Computed values

| Compound | Space group | System | Method | Remark | Result | measured |
|---|---|---|---|---|---|---|
| isolated neutral Te–I diatomic system | - | lowest state found, V(r)/(Z_1Z_2e²/4πε_0r) | scalar-relativistic r2SCAN | not checked against measurements | Coulomb screening factor for atoms 2.4 Å apart -0.000103 | - |
| F⁻ attack on a Si(OSiH₃)F₂-OSiH₃ cluster representing SiO₂ with Si–O bond rupture in aqueous medium | - | 3 extra explicit H2O, [etchant] = 1 M, associative pathway | LC-ωPBE-D3(BJ)/SMD//B3LYP-D4 | this method missed its lab check; the change with temperature is unreliable | log10 of the Eyring rate constant per bond (s⁻¹) at 80 °C and 1 M etchant 3.0 | - |
| the reaction CH2C* → CH2* + C* on Al/Co-terminated CoAl(110) | - | - | harmonic transition-state theory on rev-vdW-DF2 | this method missed its lab check on barriers; a lower minimum than the products' lies just after the saddle | log10 kb (s⁻¹ per site, unit coverages) at 300 °C 1.1 | - |
| the reaction CH3CH2CH2C* → CH3CH2CHC* + H* on Si-terminated tetragonal WSi2(112) | - | - | r2SCAN+rVV10//rev-vdW-DF2 | the same calculation in rev-vdW-DF2 missed its lab check | transition-state energy relative to the adsorbed reactant 1.17 eV | - |
| bare Ir(111) slab | - | C atom (bonded to H and 2 C, and to Ir of the surface; one of 4 alike) of intact adsorbed benzotriazole, θ = 0.98 nm⁻² | r2SCAN ΔSCF on r2SCAN+rVV10 geometries | its lab check passed, but had no case like this | BE(C 1s) relative to the Fermi edge with single-line experimental calibration 284.38 eV | - |
| gas-phase reaction HfCl3I → HfCl2I + Cl | - | - | PBE0-D3(BJ) | not checked against measurements | BDE at 298 K 499.8 kJ mol⁻¹; entropy of reaction, ΔS_rxn (T = 298 K, P = 1 bar) 142 J/(mol K) | - |
| the gas-phase dissociative electron attachment e⁻ + InFBr2 → InFBr + Br⁻ | - | - | CCSD(T)//ωB97X-D3(BJ) | not checked against measurements | thermochemical threshold at 0 K -0.11 eV | - |
| loss of I⁻ from gaseous TaOI⁻ to give TaO | - | - | ωB97M-V//ωB97X-D3(BJ) | not checked against measurements | dissociation energy (T = 0 K) 1.81 eV | - |
| gaseous SnCl(NCMe) | - | name: (acetonitrile)chlorotin | ωB97M-V//ωB97X-D3(BJ) | not checked against measurements | electron affinity (adiabatic, anion in loosely held pieces) 1.33 eV | - |
| bare NiSi (010) substrate (Pnma axes, b < a, c) | - | surface Si atom (bonded to 4 Ni and Si, and to C of the adsorbate; level with the adsorbate-free surface's top heavy atom; one of 2 alike) beside reacted hexafluorobutadiene (split into C4F5 (on Ni and Si) and F (on Si)), θ = 0.89 nm⁻² | r2SCAN on r2SCAN+rVV10 geometries | the thin slab distorts; the surface is metastable, as it has a lower form; other products may be lower | ground-state Bader charge of Si 0.95 e; Si Bader charge (core-hole state, incl. hole charge) -0.01 e | - |
| clean a-Al₂O₃ slab | - | Ti atom (in Cl3Ti; bonded to 3 Cl, and to 2 O of the surface) of reacted TiCl4 (split into Cl3Ti (on Al and O) and Cl (on Al)), θ = 0.90 nm⁻² | r2SCAN+rVV10 | one small patch, and a learned potential made the glass; other products may be lower | shortest Ti–Cl bond length 2.17 angstrom; Ti-Cl bond length (max) 2.43 angstrom; d_min(Ti_ads–O_surf) 1.84 angstrom; largest Ti(adsorbate)–O(surface) bond distance 1.99 angstrom; Δz above the uppermost heavy atom of the adsorbate-free surface 1.3 angstrom | - |
| the aqueous cleavage of the Si-O bond of Si(OH)3-OB(OH)2 (a cluster model of borosilicate glass) by water | - | 3 further explicit waters, in pure water, associative path | ωB97M-V/C-PCM//B3LYP-D4 | this method missed its lab check | Gibbs free energy of activation ΔG‡ at 25 °C for the greatest climb from the reactants or any previously reached minimum 84.3 kJ mol⁻¹; log10 of the pseudo-first-order Eyring rate constant per bond in s⁻¹ at 25 °C in pure water -2.0 | - |
| δ-WO₃ | - | - | rev-vdW-DF2 | has imaginary modes | cell volume per atom 13.4 A^3/atom | volume = 13.19 Å³/atom (diffraction) |
| the gas-phase reaction MoO2HF → MoO2 + HF | - | - | r2SCAN-D4//PBE0-D3(BJ) | not checked against measurements | reaction enthalpy ΔHr at T = 298 K 320.7 kJ mol⁻¹ | - |
| ZrO₂ (polar orthorhombic Pca2₁) doped with Sc on 6.25% of the cation sublattice and charge-balanced by vacancies on 1.56% of O sites | - | (111) film, -1% biaxial strain, Zr₃₀Sc₂O₆₃ SQS cell, single domain, axis 1 = long axis, axis 3 ∥ P (fluorite reference) | r2SCAN+rVV10 | - | clamped-ion term e33^(0) 0.63 C/m²; ion-relaxation contribution to e33 -2.19 C/m²; clamped-ion elastic stiffness C33 429 GPa | - |
| outward nitrogen transport at the (111)-oriented platinum surface | - | 2 N adatoms per cell (4.2 nm⁻²), the most weakly bound one resurfacing from its preferred site at most 2.15 Å deep to its preferred surface site while the rest remain adsorbed | r2SCAN+rVV10 on rescaled rev-vdW-DF2 geometries | not checked against measurements | overall energy barrier without zero-point correction 0.30 eV | - |
| gas-phase dissociative ionization e⁻ + SnCl3(NEtMe) → SnCl2(NEtMe)⁺ + Cl + 2 e⁻ | - | - | PBE0-D3(BJ)//ωB97X-D3(BJ) | not checked against measurements | thermochemical threshold at 0 K 11.11 eV | - |
| ligand redistribution Ta(CH₃)₃Cl₂(g) + BH₃(g) → TaH(CH₃)₃Cl(g) + BH₂Cl(g) | - | - | ωB97X-D3(BJ) | - | length of the reacting Ta–Cl bond in the first reactant 2.33 angstrom; BO_Mayer(Ta–Cl) of the reacting bond in reactant 1 1.11; q(Ta) (Hirshfeld, reactant 1) 0.68 e; reacting B-H bond distance in reactant 2 1.20 angstrom; Mayer bond order of the second reactant's reacting boron–hydrogen bond 0.98; Hirshfeld partial charge on the B atom of the second reactant 0.18 e | - |
| cubic BAs | - | interstitial Co atom | DD-RSH-CAM | this charge state isn't settled | nearest-neighbour distance dNN of Co (neighbour: B), charge +1 2.12 angstrom | - |
| gas-phase ion-pair formation e⁻ + BMeCl2 → BMeCl⁺ + Cl⁻ + e⁻ | - | - | B2GP-PLYP-D3(BJ)//ωB97X-D3(BJ) | not checked against measurements | thermochemical threshold at 0 K 8.27 eV | - |
| one Fe atom on free-standing monolayer 1H-WSe2 with one Se vacancy in the upper face | - | - | RPBE on r2SCAN+rVV10 geometries | the same calculation in r2SCAN+rVV10 missed its lab check | binding energy at the most stable site, relative to the free atom (positive = bound) 2.96 eV; energy at the penetration transition state, referenced to the free atom -0.15 eV; ΔE_min (ref. adatom on pristine sheet) -2.13 eV; relative energy of the pass-through transition state (zero: adatom on pristine sheet) 0.68 eV | - |
| TiSi₂ | Fddd, No. 70 | O diffusing interstitially, a shortest and c longest, highest-energy transition state for migration within the (010) plane, O with 2 Si and 1 Ti neighbors | DFT-r2SCAN | - | O Bader charge -1.58 e; QTAIM atomic basin volume of O 10.2 Å³ | - |
| 5-atom rhodium nucleus on the clean MgO(100) surface | - | no reaction with the surface | r2SCAN+rVV10 | this method missed its lab check; the flat form isn't level | energy of the heaped or upright form less the flat-lying form -1.67 eV | - |
| protonolysis reaction WOCl₄(g) + HCOOH(g) → WO(HCOO)Cl₃(g) + HCl(g) | - | - | ωB97X-D3(BJ) | - | newly formed W–O bond distance in product 1 2.05 angstrom; BO_Mayer(W–O) of the new bond in product 1 1.03; q_Hirshfeld(W) in product 1 0.71 e; newly formed H–Cl bond distance in product 2 1.28 angstrom; Mayer bond order (MBO) of the newly formed H–Cl bond in the second product 0.99 | - |
| GeO2 | P42/mnm | slip by [001] on (010), between atomic planes 0.49 Å apart | LDA on r2SCAN geometries | not checked against measurements | unstable stacking fault energy γ_usf with relaxation only normal to the slip plane 3428 mJ/m² | - |
| the reaction Al(C2H5)2(EtCp)* → Al(C2H5)2* + (EtCp)* on Al/Ni-terminated NiAl(110) | - | - | optB88-vdW//rev-vdW-DF2 | this method puts whole depositions too far uphill; a bond is so stretched that an adsorbate may be little more than its pieces | energy change of the surface reaction, each species adsorbed on its own -0.23 eV | - |
| freestanding (010)-oriented Hf₀.₅Zr₀.₅O₂ thin film 2 cation layers thick, cut from the ferroelectric orthorhombic Pca2_1 phase | - | polar axis: c, ordering: alternate Hf and Zr planes, adsorbate loading per face: 2 H₂O per 27 Å² | HSE06 on r2SCAN+rVV10 geometries | not checked against measurements; sensitive to the arrangement of H; the k-mesh can miss a band edge | ionisation energy I (mean of top and bottom faces) 8.00 eV; EA (average of both surfaces) 1.68 eV; calculated energy gap (counting any surface states) 6.32 eV | - |
| gas-phase reaction CH3N(CH3)CH2CHNCH3 → HN(CH3)2 + CH2CHNCH2 | - | - | ωB97M-V//PBE0-D3(BJ) in PySCF | this method missed its lab check on main-group barriers | one-step enthalpy of activation, 298 K 311.4 kJ mol⁻¹ | - |
| amorphous In-Ga-Zn-O (In:Ga:Zn = 2:1:3) | - | metal atom (of those within 4 Å) whose 1s level changes most at an O vacancy (charge +2) | HSE06 ΔSCF on r2SCAN geometries | not checked against measurements; a learned potential made the glass; some sites include a lasting rearrangement of the glass | site-to-site variation (1σ) in the Zn 2p core-level shift across the 4 sites where the atom in question is Zn 0.46 eV | - |
| amorphous In-Ga-Zn oxide (In:Ga:Zn = 5:1:3) | - | O atom (bonded to 3 In and 1 Zn; to 3 In without the defect; 3.72 Å from the defect) at an O vacancy (charge 0; the missing O was bonded to 3 In; nearest metals In at 2.0 Å, Zn at 2.2 Å, In at 2.4 Å, In at 2.5 Å and In at 2.9 Å) | DFT-r2SCAN | not checked against measurements; a learned potential made the glass; the structure isn't a minimum in HSE06; it may ionize in a larger cell; with the core hole its sign may differ | ΔEB(O 1s, initial state) with respect to the pristine-film O average 0.07 eV; O 1s binding energy shift in the initial-state approximation, relative to the same atom without the defect 0.33 eV | - |
| isolated neutral Mg–Re diatomic system | - | lowest-energy spin-unrestricted solution found | scalar-relativistic Hartree-Fock | unlike r2SCAN's | 2M_S at R = 2.4 Å 7; 2M_S at R = 2.6 Å 7 | - |
| W(110) (clean surface) | - | MoCl5 adsorbed on a full inhibitor layer of hexafluoroacetylacetone (enol) (bound by Hhfac → C5HO2F6* + ½ H2; 2.0 per nm²), less one molecule per cell,, slab cell with a surface area of 1.48 nm² | r2SCAN+rVV10 | - | closest Cl···W contact, Cl of the molecule to W of the surface 2.50 angstrom; closest Mo···W contact, Mo of the molecule to W of the surface 2.60 angstrom; height of the precursor Mo atom above the topmost heavy atom of the undisturbed layer -2.2 angstrom; Bader charge of the adsorbate -1.74 e | - |